Calculated properties

Calculations on rhombohedral CdInPSe in R3m (temperature: 300, grain: 50) with r²SCAN yield a κ_L along the highest-κ direction at 300 K (r2SCAN, BTE) of 11.07 W/m-K, a direction-averaged phonon thermal conductivity of the isotopically pure crystal at 300 K from the Boltzmann transport equation with r2SCAN of 10.86 W/m-K, a Γ_4ph/Γ_total of heat-carrying phonons at 300 K (r2SCAN, BTE) of 19.5 %, a phonon MFP at 50% of cumulative κ_L at 300 K from the Boltzmann transport equation with r2SCAN of 173.0 nm, a lattice thermal conductivity along the a axis at 300 K from the Boltzmann transport equation with r2SCAN of 11.07 W/m-K and a r2SCAN lattice thermal conductivity κ_L in the b direction at 300 K from the phonon Boltzmann equation of 11.07 W/m-K.

With r²SCAN, we obtain for tetragonal Pb2OF2 in P42/nmc an average volume per atom of 19.2 A^3/atom. In the lab, it shows a volume of 19.02 Å³/atom (diffraction).